DFT results

Compound; Symmetry; Case; Theory; Atomic volume [Å³ per atom]; experimental value
vacancy-ordered double perovskite Cs2SnBr6; -; -; PET-OMat-S (machine-learned potential); 39.8; -
CuBiS2; Pnma; at p = 1.5 GPa; DFT-r2SCAN; 21.5; CuBiS2 (Pnma) at ambient pressure: volume 21.85 Å³/atom (diffraction)